Simulation summary

Y$_{3}$GaO$_{6}$ (space group R3) was studied in r2SCAN+D3(BJ)-ATM, where its formation energy equals -3.4 eV/atom.

Within PBEsol, NbAs (space group I41md) (+0.75% shear strain between [100] and [001]) is found to have an energy relative to the unstrained cell of 0.146 meV/atom and a shear stress of 0.479 GPa.

UGeSe (space group I4/mmm) was studied in HISS, where its calculated band gap equals 0.0 eV.

Within HSEsol, Cs₃RbK₂As₂ (space group P3m1) (same cell size and shape as Cs₃RbK₂Sb₂) is found to have a calculated band gap of 0.3 eV.

Within r2SCAN, Ti$_{3}$Cu$_{2}$AgS$_{8}$ (space group R-3m) is found to have a density of states within about 0.4 eV of the Fermi level of 0.369 states/eV per atom.

Within PBEsol, Au3PS4 (space group P-43m) is found to have a formation energy of 0.1 eV/atom.

Cd$_{2}$Be$_{3}$Se$_{5}$ (space group I-4m2) was studied in PBEsol, where its hole mass (harmonic mean over directions) equals 0.316 m_e.

Within WC, BaMgAg (space group P4/nmm) is found to have a lowest optical phonon at the zone centre (negative if imaginary) of 57.23 cm⁻¹.

NbAgCu$_{4}$ (space group F-43m) was studied in HSE06, where its lowest optical phonon at the zone centre (negative if imaginary) equals 92.71 cm⁻¹.

Within PET-MAD-S 1.6 (machine-learned potential), Cs$_{2}$GeCl$_{2}$At$_{2}$ (space group I4/mmm) is found to have a shear modulus (Hill average) of 5.83 GPa, a Young's modulus (Hill average) of 15.36 GPa, an elastic constant C11 of 27.85 GPa, an elastic constant C12 of 13.67 GPa, an elastic constant C13 of 4.10 GPa and an elastic constant C33 of 28.39 GPa.

Within PBEsol, IrRh$_{6}$In (space group P4/mmm) (+3% uniaxial strain along [001]) is found to have a reflectance at 589 nm of 76.64 %, a refractive index at 589 nm of 2.443, a refractive index at 193 nm of 0.954 and an extinction coefficient at 193 nm of 1.855.

Within PBEsol, BaSr$_{2}$CaMg$_{4}$Co$_{4}$Ge$_{8}$ (space group I4/mmm) is found to have a density of states within about 0.4 eV of the Fermi level of 0.604 states/eV per atom.

Within r2SCAN, Au$_{4}$ZrS$_{4}$ (space group I-42m) is found to have a density of 8.213 g/cm³, a mean distance to the nearest neighbour of 2.508 Å, a lattice constant a of 5.956 Å, a lattice constant c of 11.48 Å and a mean distance from the Au site to its 4 nearest neighbours of 2.549 Å.

Within r2SCAN+D3(BJ), C$_{4}$H$_{6}$AuF$_{6}$N$_{2}$P (space group Pa-3) (+1% uniaxial strain along [110]) (remark: doubtful) is found to have a hole mass (harmonic mean over directions) of 5.020 m_e.

Within HSE06, In$_{4}$NSb$_{3}$ (space group R3m) (at 1.5 GPa) is found to have a calculated band gap of 0.0 eV.

LiIrSn$_{2}$O$_{6}$ (space group R3) was studied in LDA, where its density of states within about 0.2 eV of the Fermi level equals 0.295 states/eV per atom.

InCu5 (space group P-3m1) was studied in r2SCAN, where its volume equals 14 Å³/atom.

Within MEAM (force field), Ca$_{3}$Mg (space group Cmcm) (+0.75% uniaxial strain along [001]) is found to have a volume of 37 Å³/atom.

Within r2SCAN, BaPbTi$_{2}$O$_{6}$ (space group Amm2) (+1.6% uniaxial strain along [010]) is found to have a volume of 13 Å³/atom.

TaPd (space group P4/nmm) was studied in PBEsol, where its bulk modulus equals 228 GPa.

RuIr3O8 (space group Immm) (-3% biaxial strain in the (100) plane) was studied in r2SCAN, where its lattice constant a equals 6.445 Å, its lattice constant b equals 6.172 Å, its lattice constant c equals 6.176 Å, its density equals 10.89 g/cm³, its mean distance to the nearest neighbour equals 1.922 Å and its shortest distance from Ir to its first shell of neighbours equals 1.924 Å.

Au$_{3}$AgIn$_{3}$Sb$_{2}$ (space group I-4m2) (-1% biaxial strain in the (110) plane) was studied in HSE06, where its volume equals 24 Å³/atom.

A15 V3Pd (space group Pm-3n) (+0.5% uniaxial strain along [111]) was studied in PBEsol, where its volume equals 13 Å³/atom. In the lab, unstrained V3Pd (Pm-3n) shows a volume of 13.96 Å³/atom (diffraction).

monoclinic NiWO$_{4}$ was studied in WC, where its mean electron effective mass equals 0.85 m_e.

CaInCl6 (space group Fm-3m) was studied in PBEsol, where its density of states within about 0.2 eV of the Fermi level equals 1.125 states/eV per atom, its shear modulus (Hill average) equals 7.70 GPa, its Young's modulus (Hill average) equals 21.15 GPa, its elastic constant C11 equals 68.88 GPa, its elastic constant C12 equals 7.21 GPa and its elastic constant C44 equals 1.38 GPa.

ScLaAl2O6 (space group P-3m1) was studied in PBEsol, where its mean electron effective mass equals 0.41 m_e.

Within HSE06, WRu$_{2}$Pt (space group Amm2) (-2% biaxial strain in the (001) plane) is found to have a density of states within about 0.2 eV of the Fermi level of 0.424 states/eV per atom.

Within PBEsol, Nb$_{4}$Co$_{4}$SiGe$_{3}$ (space group P-43m) is found to have a volume of 15 Å³/atom.

Co$_{5}$Al$_{4}$ (space group I4/mmm) was studied in PET-OMat-S (machine-learned potential), where its bulk modulus equals 145 GPa.

Within r2SCAN+D3(BJ), C$_{4}$H$_{11}$NO$_{2}$ (space group P2$_{1}$/c) (remark: without LO-TO splitting) is found to have a highest zone-center phonon frequency of 3504 cm-1.

VMo$_{3}$S$_{7}$Te (space group P3m1) was studied in rev-vdW-DF2, where its density of states within about 0.4 eV of the Fermi level equals 0.286 states/eV per atom, its spin polarisation near the Fermi level equals -10.82 % and its largest spin moment on one atom equals 0.572 μB.

Within PET-OMat-S (machine-learned potential), Zr$_{4}$ZnSnC$_{2}$ (space group P-6m2) is found to have an elastic constant C44 of 51.66 GPa, a Poisson's ratio (Hill average) of 0.263, a longitudinal speed of sound in a polycrystal of 5.345 km/s, a transverse speed of sound in a polycrystal of 3.033 km/s and an elastic Debye temperature of 385.4 K.